Y3FeB7 (Cmcm): calculated and measured properties

### Volume
| source | value | notes |
|---|---|---|
| CHGNet 0.3.0 (machine-learned potential) | 11.4 Å³/atom | calculated |
| GGA-PBEsol | 11.06 Å³/atom | calculated |
| GGA-PBE | 11.32 Å³/atom | calculated |
| r²SCAN | 11.35 Å³/atom | calculated |
| lab | 11.59 Å³/atom | diffraction |